First-principles data

| Crystal | Symmetry | experiment | Method | Result |
|---|---|---|---|---|
| pretulite (scandium phosphate) | - | volume = 10.43 Å³/atom (diffraction) | hybrid DFT (HSE06) | volume 10.5 Å³ per atom |
| tetragonal ULi2F8 | No. 139 | - | DFT (r2SCAN) | energy of formation -3.31 eV per atom |